We ran r2SCAN meta-GGA on Y4Rh9Si5 (R-3m) and found that its G-modulus is 86.4 GPa, its Young's modulus (Y) is 223 GPa, its Poisson ratio (ν) is 0.29, its crystallographic density Dx is 8.06 g cm⁻³, its bulk modulus of elasticity is 175 GPa and its universal anisotropy index A^U is 0.21.
When Mo2AlSi3 (P1) is calculated with r2SCAN meta-GGA, the DOS at EF is 0.32 per eV per atom.
When Ba2Pt4InAs3 (P-4m2) is calculated with r2SCAN meta-GGA, the free-carrier plasma frequency is 3.75 eV, the root mean square (RMS) electron velocity on the Fermi surface is 4.44 ×10⁵ m/s, the interconnect figure of merit ρλ is 16.7 ×10⁻¹⁶ Ω m², the smallest principal plasma frequency is 2.15 eV, the maximum Drude plasma frequency is 4.33 eV and the resistivity scaling figure of merit ρλ for the best axis is 12.6 ×10⁻¹⁶ Ω m².
We ran r2SCAN meta-GGA on Ta2Mn5AlB2 (P4/mbm) and found that its logarithmic derivative of the magnetic moment with respect to volume is 2.11 and its bulk modulus of elasticity is 187 GPa.
When Li3Sr2TaN4 (Pnnm) is calculated with r2SCAN shifted to the HSE06 gap, the direct-transition absorption onset at α = 1 × 10⁴ cm⁻¹ is 3.22 eV, the calculated onset–gap separation (E_onset − E_gap) is 0.06 eV, the direct-transition absorption onset at α = 10 × 10⁴ cm⁻¹ is 3.87 eV, the optical absorption coefficient for vertical transitions at a wavelength of 589 nm is 0.00 per μm and the ideal solar conversion efficiency of a 0.5 micron thick PV cell without phonon-assisted absorption is 2.6 %.
We ran r2SCAN+rVV10 on CaZrSe3 (P63/mmc) and found that its real part of the dielectric function at 633 nm is 11 and its optical dielectric constant (imaginary part, 633 nm) is 6.4.
When Na2ZrSe2S (C2/m) is calculated with r2SCAN meta-GGA, the E(VB) − E(VB−1) is 0.03 eV.
We ran r2SCAN meta-GGA on Y3Cu4Ge4 (Immm) and found that its DOS at EF is 0.39 per eV per atom.
We ran r2SCAN+rVV10 on C22H29BO4 (P1) and found that its electron effective mass mn* (density of states) is 5.4 m_e, its effective density of states in the conduction band at 300 K is 3.2e+20 cm⁻³, its energy separation between the two lowest conduction bands is 0.74 eV, its mh is 8.2 m_e, its effective hole mass for density of states calculations is 10 m_e and its valence-band effective DOS at 300 K is 8.1e+20 cm⁻³.
We ran r2SCAN meta-GGA on PdCrO4 (Cmmm) and found that its electron effective mass mn* (density of states) is 3.6 m_e, its effective density of states in the conduction band at 300 K is 1.7e+20 cm⁻³, its CB1–CB2 separation within the CBM spin channel is 0.22 eV, its mh is 1.2 m_e, its effective hole mass for density of states calculations is 2.0 m_e and its valence-band effective DOS at 300 K is 7e+19 cm⁻³.
We ran r2SCAN+U on CoZrF6 (R-3m) and found that its magnetic moment per atom is 0.00 Bohr magnetons per atom.
We ran r2SCAN meta-GGA on PdGa6Ge2 (P-62m) and found that its 4d-projected local density of states at the Fermi level per eV per palladium atom is 0.18, its 4s-projected local density of states at the Fermi level per eV per gallium atom is 0.16, its 4p-projected local density of states at the Fermi level per eV per gallium atom is 0.21, its 4s-projected local density of states at the Fermi level per eV per germanium atom is 0.071 and its 4p-projected local density of states at the Fermi level per eV per germanium atom is 0.35.
We ran HSE06 hybrid DFT on RbYCo2Cl8 (C2/m) and found that its calculated direct band gap is 4.37 eV.
When VOCl (Pmmn) is calculated with HSE06 hybrid DFT, the calculated direct band gap is 3.12 eV. When it is measured, the band gap is 2.0 eV (orthorhombic layered oxyhalide (FeOCl type), optical absorption).
When Pd12GaSn3 (P4/mmm) is calculated with r2SCAN meta-GGA, the DOS at EF is 0.59 per eV per atom.
We ran HSE06 hybrid DFT on Cs3CuF7 (P4/mbm) and found that its calculated direct band gap is 0.45 eV.
We ran r2SCAN meta-GGA on Ta3SnB2 (P63/mmc) and found that its DOS at EF is 0.29 per eV per atom.
When CsTl2NbO4 (Pmn21) is calculated with r2SCAN+rVV10, the number of electrons in occupied 4d states per Nb atom is 2.7, the DOS-weighted average of E − E_VBM over occupied Nb 4d states is -3.82 eV, the number of electrons in occupied 2p states per O atom is 4.9 and the DOS-weighted average of E − E_VBM over occupied O 2p states is -2.78 eV.
When Ni4RhPt (P4/mmm) is calculated with r2SCAN meta-GGA, the real part of the dielectric function at 633 nm is -18 and the optical dielectric constant (imaginary part, 633 nm) is 22.
When Sr2CoNpO6 (P21/c) is calculated with r2SCAN+U, the magnetic moment per atom is 0.40 Bohr magnetons per atom.
We ran r2SCAN+rVV10 on CsK2BiI6 (R3) and found that its absolute value of the nuclear quadrupole coupling constant of bismuth is 12.3 MHz and its highest Bi NQR frequency is 2.04 MHz.
We ran r2SCAN meta-GGA on Ti2Cr (Cmcm) and found that its main component Vzz of the EFG tensor at Cr is 0.74 ×10²¹ V/m², its ηQ(Cr) is 0.42, its absolute value of the nuclear quadrupole coupling constant of chromium is 2.69 MHz and its highest Cr NQR frequency is 1.38 MHz.
When Cu2AgAu (Cm) is calculated with r2SCAN meta-GGA, the average imaginary part of the interband relative permittivity (800–2500 nm) is 18.
We ran r2SCAN+rVV10 on BaAg2SiTeS3 (P1) and found that its me* at 13° from a is 0.44 m_e, its effective electron mass at 28° to the [011] direction is 0.49 m_e and its effective electron mass at 12° to the [1−11] direction is 0.53 m_e.
We ran r2SCAN meta-GGA on La2CuSiN (P21/m) and found that its real part of the dielectric function at 633 nm is 5.7 and its optical dielectric constant (imaginary part, 633 nm) is 10.
When MnInCr4S8 (F-43m) is calculated with r2SCAN meta-GGA, the logarithmic derivative of the magnetic moment with respect to volume is 0.53 and the bulk modulus of elasticity is 82.8 GPa.
We ran r2SCAN meta-GGA on ZrCu4Al8 (I4/mmm) and found that its lightness in the CIE L*a*b* color space is 82, its CIELAB a* is -1, its b* is 1 and its chroma (C*ab) is 2.
When FeNb4S8 (P63/mmc) is calculated with HSE06 hybrid DFT, the calculated energy band gap is 0.00 eV.
We ran r2SCAN meta-GGA on Hf4NbC4 (I4/m) and found that its G-modulus is 142 GPa, its Young's modulus (Y) is 348 GPa, its Poisson ratio (ν) is 0.23, its crystallographic density Dx is 11.6 g cm⁻³, its bulk modulus of elasticity is 213 GPa and its universal anisotropy index A^U is 0.09.
We ran r2SCAN+rVV10 on Sr4AuBi2 (R-3m) and found that its G-modulus is 17.2 GPa, its Young's modulus (Y) is 43.9 GPa, its Poisson ratio (ν) is 0.28, its crystallographic density Dx is 6.43 g cm⁻³, its bulk modulus of elasticity is 32.6 GPa and its universal anisotropy index A^U is 0.14.
We ran r2SCAN+rVV10 on Sr4As2Se (Fd-3m) and found that its band gap pressure coefficient is -9.5 meV/GPa, its calculated volume deformation potential of the band gap aV is 0.31 eV, its calculated direct band gap deformation potential ∂Eg,dir/∂ln V is 0.31 eV and its bulk modulus of elasticity is 32.6 GPa.
We ran r2SCAN meta-GGA on LaNi2As2 (P4/nmm) and found that its R at λ = 450 nm is 44 %, its R at λ = 550 nm is 46 %, its R at λ = 633 nm is 45 % and its R at λ = 650 nm is 45 %.